K2CdZnBi2 (No. 187) by PET-OMAD-S+D3(BJ) (machine-learned potential) -> V/N 31.9 A^3/atom
chromic fluoride (CrF3) (No. 167) by PBE -> a-axis lattice constant 5.044 Å, c lattice constant 13.36 Å; vs expt.: a = 4.986, c = 13.214 Å (time-of-flight neutron powder diffraction)
CoZrP2 (No. 129) by PET-OMat-S (machine-learned potential) -> V/N 14.4 A^3/atom
ordered NiGe0.5Si0.5 (No. 11) by SevenNet-l3i5 (machine-learned potential) -> G_VRH 45.66 GPa, E_Hill 125.3 GPa
SrCdGeTe4, thin (100)-oriented layer, ca. 13 Å thick, in the ordered crystal's own setting, outermost Te sites occupied by Se by r2SCAN -> ionization potential 5.64 eV
VCoSi (No. 216) by r2SCAN+rVV10 -> E_f -0.54 eV per atom
columbium carbide (NbC), thin (001)-oriented layer, thickness of about 9 Å, with substitution of the outermost Nb by Zr by PW91 -> density of states within about 0.2 eV of the Fermi energy 0.278 states/eV per atom
hexagonal tantalum diboride, neutral missing B atom (VB), supercell of 24 atoms by PBEsol -> density of states within about 0.4 eV of the Fermi energy 0.259 states/eV per atom
(010) Pd4Ni2Si3 surface (No. 38), slab thickness = 15.9 Å by PBEsol -> density of states within about 0.2 eV of the Fermi energy 0.276 states/eV per atom
AlGa2As3 (No. 44), Fe-for-Ga substitution (FeGa), 1 out of 10 by PBE (remark: doubtful: the moment doesn't fit the electron count, so bands are partly filled on this k-mesh) -> total spin magnetic moment of the cell 4.795 μB, highest spin magnetic moment among all atomic sites 3.244 μB
GaAlO3 (Cc), neutral Ga-on-Al antisite, 30-atom cell by PBE -> calculated largest gap near E_F 3.296 eV, calculated gap between the highest occupied and lowest unoccupied levels 3.296 eV; vs expt.: GaAlO3 (alloy, R-3c): band gap = 6.45 eV (film, XPS energy-loss onset)
BaHCl (P4/nmm) by PBEsol -> a-axis lattice constant 4.344 Å, c lattice constant 7.093 Å; vs expt.: a = 4.399, c = 7.188 Å (PbFCl type)
(110) B20 nickel monosilicide surface, slab thickness = 9.5 Å by PBEsol -> WF 4.77 eV; vs expt.: NiSi (Pnma): work function = 4.82 eV
NaCl-type stannous selenide by revPBE -> V/N 29.2 A^3/atom; vs expt.: volume = 27.27 Å³/atom (diffraction)
Sn3S4Se2 (No. 164), P-for-Se substitution (PSe), 1 out of 8 by PBE+D3(BJ) -> a-axis lattice constant 3.705 Å, c lattice constant 17.85 Å, average bond length at the dopant site (3 nearest neighbors) 2.633 Å, volumetric strain based on volume per atom -0.481 %
(010) ZrSiN2F2 surface (No. 43), slab thickness = 4.9 Å by PBEsol -> ionization potential 6.28 eV
YHg (Pm-3m), (110) surface, 13.0 Å film by PBEsol -> density of states within about 0.2 eV of the Fermi energy 1.048 states/eV per atom
HfZrO4 (Cmmm), neutral Hf vacancy, 24-atom cell by RPBE -> highest spin magnetic moment among all atomic sites 0.462 μB
In4AlPAs4 (Cm), neutral In vacancy (site 3 of 4), 30-atom cell, from the pure elements by PET-OMat-S+D3(BJ) (machine-learned potential) -> formation energy 3.68 eV
(100) ordered Cd0.2Zn0.8Se surface (No. 119), slab thickness = 8.0 Å by LDA -> surface energy γ 0.49 J m-2
AlN (F-43m), (110) surface, 6.2 Å film by HSE06@PBE -> ionization potential 6.69 eV; vs expt.: AlN (P63mc): ionisation energy = 9.5 eV (air-exposed epitaxial film, unchanged after sputter and anneal, synchrotron ARUPS)
Ba3In2O6 (I4/mmm), (101) surface, 4.1 Å film by PBE -> calculated minimum direct band gap 1.259 eV
NaTa2O6 (No. 227) by MACE-MPA-0 (machine-learned potential) -> incompressibility 88 GPa
CsRbSnBrCl5 (No. 44) by TPSS (remark: doubtful: it includes the strain energy of another functional's geometry) -> E_f -1.53 eV per atom